Simulation summary

compound, symmetry, case, functional, remark, result, experiment
BeCd2ZnSe4, Pm, -, revPBE, -, harmonic mean of the directional hole effective masses 0.308 m₀, -
triclinic In2Ga4ScAlSe12, P1, -, RPBE, -, harmonic mean of the directional hole effective masses 0.819 m₀, -
orthorhombic W3MoO12, Pmm2, (001)-plane biaxial strain: -3%, PBE, doubtful, electron effective mass 0.25 m₀, -
trigonal GaAl2B3N6, P3m1, -, LAK, -, formation energy per atom -0.89 eV/atom, -
Ni4GeSi3, Pm, -, GFN1-xTB (tight binding), doubtful: it relaxed to a cell whose proportions differ from the given one's by over 8%, incompressibility 90 GPa, -
orthorhombic ZrTa3Si4, Pmm2, at p = 8 GPa, LDA, -, V/N 15.0 Å³/atom, -
alpha-gallium(III) oxide, R-3c, (0001)-plane biaxial strain: -1%, PBE, -, harmonic mean of the directional hole effective masses 1.367 m₀; E_strained − E_unstrained 2.958 meV/atom; mean in-plane normal stress in the tension-positive convention -4.425 GPa, -
monoclinic Ta2Nb2As4SbP3, Cm, -, PBEsol, -, minimum distance from Sb to its nearest neighbors 2.515 Å; maximum first-shell Sb–neighbour separation r_max 2.827 Å, -
TaAl, P4/mmm, -, PBE, -, formation energy per atom -0.23 eV/atom, TaAl (phase not stated): formation enthalpy = -19.2 kcal/mol (298 K)
calcite-type vanadium borate, -, -, PBE+U, -, magnetic moment per atom 0.40 μB/atom, net moment = 0.362 μB/atom (from static magnetisation)
molybdenum, -, "ε_biax = +2.4% in the (001) plane, all other strains zero", PBE, -, nearest-neighbor distance averaged over all atoms 2.779 Å; minimum distance from Mo to its nearest neighbors 2.779 Å; maximum first-shell Mo–neighbour separation r_max 2.779 Å, -
Mn2SeTe, C222, "+2% uniaxial strain along [001], other dimensions held", PBEsol, -, highest spin moment of any atom 3.905 Bohr magnetons; E_strained − E_unstrained 1.751 meV/atom; uniaxial tensile stress (negative in compression) 1.091 GPa, -
monoclinic InGaP2, Cm, -, r²SCAN, -, electron effective mass 0.11 m₀, "InGaP2 (alloy, F-43m): electron mass = 0.092 m_e (film, optically detected cyclotron resonance)"
tetragonal SrMnSb2, I-4m2, at p = 8 GPa, r²SCAN, -, calculated energy gap 0.00 eV, -
SnGeO4, Cmmm, +5.4% shear strain between [001] and [010], PBE, -, lowest optical phonon frequency at Γ (imaginary shown as negative) 88.76 cm⁻¹, -
tetragonal MgCdGa, I-4m2, -, SevenNet-0 (machine-learned potential), -, V/N 24.0 Å³/atom, -
orthorhombic PZO, Amm2, +1.5% uniaxial deformation along [010], PBEsol, -, cell length a 4.102 Å; b 5.951 Å; unit-cell parameter c 5.959 Å; mass density 7.908 g/cc; nearest-neighbor distance averaged over all atoms 2.098 Å; minimum distance from Pb to its nearest neighbors 2.347 Å, "PbZrO3 (Amm2): a = 4.134, b = 5.89, c = 5.897 Å (diffraction, on the paper's own axes); unstrained PbZrO3 (Pbam): density = 8.3 g/cm³"
PdNi3Ge4, P21/m, -, r²SCAN, doubtful: it includes the strain energy of another functional's geometry, formation energy per atom -0.29 eV/atom, -
tetragonal LuY2O4Cl, P4/mmm, -, revTPSS, -, calculated lowest direct bandgap 2.267 eV, -
Hf2TiNb4N7, Imm2, -, PET-MAD-S 1.6 (machine-learned potential), -, formation energy per atom -1.51 eV/atom, -
orthorhombic Ba2PdH6, Cmce, -, PBEsol, -, V/N 13.8 Å³/atom, -
WMo2Pt6, C2/m, -, SCAN, doubtful: it includes the strain energy of another functional's geometry, formation energy per atom -0.48 eV/atom, -
orthorhombic thallium(I) iodide, Cmcm, -, rev-vdW-DF2, -, energy relative to the CsCl-type phase -8.39 meV/atom, -
gallium(III) phosphide, -, -, AM05, -, calculated lowest direct bandgap 1.889 eV, smallest direct gap = 2.78 eV (E0 end point of the alloy series)